DFT results

Experimentally, unstrained CaWO4 (I41/a) has a volume of 13.04 Å³/atom (298 K, diffraction).
Q: What does OFR2 give for calcium wolframate (CaWO4) (space group I41/a) (-1.5% uniaxial strain along [001])?
A: The average volume per atom is 12.7 Å3/atom.

Task: estimate the r²SCAN+D3(BJ)-ATM result for InTiZnGa (space group Pmmm).
Answer: average volume per atom 16.5 Å3/atom

Q: What does vdW-DF2 give for Li5Se (space group P-62m)?
A: The average volume per atom is 17.7 Å3/atom.

Q: What does DFT-PBEsol give for Ti2PdAl3 (space group R-3m)?
A: The average volume per atom is 15.5 Å3/atom.

Q: What does DFT-r2SCAN give for TaRu5Al4 (space group P4/mmm)?
A: The average volume per atom is 13.8 Å3/atom.

Experimentally, Te (P3121) at ambient pressure has a volume of 33.94 Å³/atom (diffraction).
Task: estimate the MS-PBEl result for tellurium (Te) (space group Pm-3m) (at 3 GPa).
Answer: average volume per atom 30.2 Å3/atom

Task: estimate the vdW-DF2 result for ordered Hg0.5Cd0.5Se (space group R3m).
Answer: average volume per atom 33.2 Å3/atom

Measurements on La2O3 (Ia-3) find a volume of 18.62 Å³/atom (diffraction).
Task: estimate the DFT-HSE06 result for hexagonal lanthanum(III) oxide (space group P-3m1).
Answer: average volume per atom 16.3 Å3/atom

Task: estimate the r²SCAN+rVV10 result for Na3ClF2 (space group P-3m1).
Answer: average volume per atom 14.8 Å3/atom

Task: estimate the PET-OMat-S+D3(BJ) (machine-learned potential) result for Cs2H4AsP (space group Imm2).
Answer: average volume per atom 22.3 Å3/atom

Task: estimate the BLYP result for HfSi5C6 (space group R3).
Answer: average volume per atom 11.6 Å3/atom

In experiments on KHF2 (I4/mcm), the volume is 13.68 Å³/atom (diffraction).
Task: estimate the PET-MAD-S 1.6 (machine-learned potential) result for tetragonal potassium hydrogen fluoride.
Answer: average volume per atom 13.3 Å3/atom

Task: estimate the vdW-DF-cx result for TlInZnSiTe4 (space group I222).
Answer: average volume per atom 29.1 Å3/atom

Q: What does DFT-r2SCAN give for Mo2WRh5 (space group Amm2)?
A: The average volume per atom is 14.3 Å3/atom.

Task: estimate the DFT-r2SCAN result for Bi2SSe2 (space group Pnnm).
Answer: average volume per atom 30.5 Å3/atom

Q: What does AM05 give for Co2NiSi6 (space group P-3m1)?
A: The average volume per atom is 12.6 Å3/atom.

Task: estimate the PET-MAD-S 1.6 (machine-learned potential) result for Rb2PdF5 (space group P4/mmm).
Answer: average volume per atom 19.1 Å3/atom

Task: estimate the DFT-HSE06 result for Sc2HfN2 (space group Immm).
Answer: average volume per atom 13.9 Å3/atom

Task: estimate the DFT-r2SCAN result for ordered GaSb0.25As0.75 (space group P-43m).
Answer: average volume per atom 24.2 Å3/atom

Q: What does DFT-r2SCAN give for ordered La2Se1.5S1.5 (space group Pmc21)?
A: The average volume per atom is 26.9 Å3/atom.

Measurements on TiO2 (I41/amd) find a volume of 11.36 Å³/atom (diffraction).
Task: estimate the DFT (LDA) result for anatase titanium(IV) oxide.
Answer: average volume per atom 11.0 Å3/atom

Q: What does DFT-HSE06 give for sodium indate (NaInO2) (space group R3m)?
A: The average volume per atom is 12.7 Å3/atom.

Task: estimate the PET-OMat-S (machine-learned potential) result for CsMgAgTe2 (space group I-4m2).
Answer: average volume per atom 34.7 Å3/atom

Task: estimate the PET-OMat-S (machine-learned potential) result for LaRh2NiB (space group P4/mmm).
Answer: average volume per atom 15.0 Å3/atom

Q: What does PET-MAD-S 1.6 (machine-learned potential) give for Cd2Pb2S3Se (space group Pmm2)?
A: The average volume per atom is 31.1 Å3/atom.

Task: estimate the r²SCAN+SOC result for Ru7Ir (space group P-6m2).
Answer: average volume per atom 13.6 Å3/atom

Task: estimate the DFT-r2SCAN result for TiNbRu3Al (space group Amm2).
Answer: average volume per atom 14.5 Å3/atom

Experimentally, LaSF (P4/nmm) has a volume of 18.96 Å³/atom (diffraction).
Task: estimate the DFT-PBEsol result for lanthanum sulfofluoride (LaSF) (space group P63/mmc).
Answer: average volume per atom 18.9 Å3/atom

Q: What does PET-OMAD-S (machine-learned potential) give for TaAl5 (space group Amm2)?
A: The average volume per atom is 16.2 Å3/atom.

Task: estimate the vdW-DF3-opt2 result for Si3GeSn2 (space group P3m1).
Answer: average volume per atom 25.5 Å3/atom

Task: estimate the DFT-PBEsol result for SrC2N2Se2 (space group C2/c).
Answer: average volume per atom 20.1 Å3/atom

Task: estimate the GAM result for NbOsSb (space group F-43m).
Answer: average volume per atom 19.7 Å3/atom